Pb2Ti4O9F2 (C2/m): theory against experiment

Band gap
- calculated, DFT (LDA): 2.29 eV
- calculated, DFT-PBEsol: 2.32 eV
- calculated, HSEsol: 3.65 eV
- calculated, TASK: 3.15 eV
- calculated, r²SCAN+U: 2.87 eV
- calculated, PBE0: 4.48 eV
- calculated, optB88-vdW: 2.32 eV
- calculated, GLLB-SC: 4.13 eV
- calculated, DFT-r2SCAN: 2.73 eV
- calculated, r²SCAN+rVV10: 2.72 eV
- calculated, DFT-HSE06: 3.74 eV
- measured: 3.0 eV (powder, UV-visible diffuse reflectance)